First-principles data

ordered MgZr0.5Ti0.5O3 [R3], (11-20) biaxial strain, ε = +2% by HSE06+BSE -> binding energy of the lowest direct exciton 1.118 eV, energy of the lowest bright exciton 4.419 eV, onset of strong absorption (10 per μm) 4.386 eV, reflectance at 589 nm 14.23 %, refractive index at 589 nm 2.211
ZrIr2SiGe [I4mm] by r²SCAN -> volume 16.1 Å³ per atom
C12H12N2Te2 [P-1], at p = 1 GPa by r2SCAN+D3(BJ) (remark: doubtful: the cell isn't fully relaxed) -> volume 10.5 Å³ per atom [experimental value: C12H12N2Te2 (P-1) at ambient pressure: volume = 11.63 Å³/atom (93 K, diffraction)]
NbW2S6 [Cm] by GFN1-xTB (tight binding) -> theoretical band gap 0.00 eV
SiO2 (silicon dioxide) [P212121], (010) biaxial strain, ε = +2% by PBEsol -> mean electron mass 0.55 electron masses [experimental value: SiO2 (amorphous): electron mass = 0.5 m_e (film, tunnelling effective mass, thermally grown thin oxide, Fowler-Nordheim tunnelling)]
PdSiS [Pca21] by PBEsol -> theoretical band gap 0.51 eV
FeGaO3 (gallium iron oxide) [P63/mmc], 90° spin spiral by PBEsol -> net moment 0.00 μB per atom [experimental value: FeGaO3 (orthorhombic Pc2_1n, Pna21): saturation moment per atom = 0.09 μB (ceramic, 5 K, vibrating sample magnetometry)]
Sr3Sc2O6 [I4/mmm] by MACE-MPA-0 (machine-learned potential) -> bulk modulus 101 GPa